Simulation summary

Al2SiO4(OH)2 (space group Pnma) by SCAN => theoretical band gap 6.36 eV
rock-salt ZrC by BLYP => elastic constant C33 413 GPa, elastic constant C44 150 GPa, elastic constant C66 150 GPa [experiment: C44 = 159.3 GPa (rock salt, single crystal)]
stibiocolumbite (NbSbO<sub>4</sub>) by PBEsol => static dielectric constant 68.3
double perovskite La<sub>2</sub>MgTiO<sub>6</sub> by PBE => volume 12.5 Å³ per atom [experiment: volume = 12.10 Å³/atom (diffraction)]
L12 FeNi<sub>3</sub> by r2SCAN+D3 => net magnetic moment 1.32 μB per atom [experiment: saturation moment per atom = 1.22 μB (single crystal, 300 K, atomically ordered, volume magnetization)]
orthorhombic perovskite SrHfO<sub>3</sub> (space group #62) by rVV10 => formation energy -3.58 eV per atom [experiment: formation enthalpy = -426.26 kcal/mol (298 K)]
Ba2YCu3O7 (space group Pmmm) by r2SCAN (remark: without LO-TO splitting) => highest zone-center phonon frequency 576 cm⁻¹
CsCl-type CsBr (space group Pm-3m) by PBE+D3 => elastic constant C33 29.5 GPa, elastic constant C44 7.4 GPa, elastic constant C66 7.4 GPa [experiment: C44 = 7.5 GPa (CsCl structure, single crystal, 298 K, adiabatic, ultrasonic)]
brucite Mg(OH)2 (space group P-3m1) by vdW-DF3-opt2 (remark: without LO-TO splitting) => highest zone-center phonon frequency 3658 cm⁻¹ [experiment: highest zone-centre phonon = 3697 cm⁻¹ (brucite, powder, FTIR)]
KFeO<sub>2</sub> (space group #61) by r2SCAN0 => formation energy -1.99 eV per atom [experiment: formation enthalpy = -691 kJ/mol, or -1.79 eV/atom (298 K, thermochemical tables)]
CsCl-type TlCl, structure from r2SCAN with the rVV10 vdW correction by r2SCANh => theoretical band gap 2.92 eV [experiment: band gap = 3.25 eV (CsCl structure, 4.2 K, indirect, X6+ to R6-)]
B11 TiAg by MS2 => volume 16.9 Å³ per atom [experiment: TiAg (P4/mmm): volume = 17.17 Å³/atom (diffraction)]
AlB2-type ZrB<sub>2</sub> (space group #191) by r2SCAN+D3 => formation energy -1.10 eV per atom [experiment: formation enthalpy = -292.9 kJ/mol (298 K, vapour pressure)]
zinc-blende AlP (space group #216) by SCAN => volume 20.4 Å³ per atom
YB6 (space group Pm-3m) by r2SCANh => bulk modulus 182 GPa [experiment: bulk modulus = 165.9 GPa (cubic CaB6-type, 300 K, synchrotron X-ray diffraction in diamond anvil cell)]
hexagonal Mn<sub>3</sub>Ge by r2SCAN+D3 => formation energy -0.15 eV per atom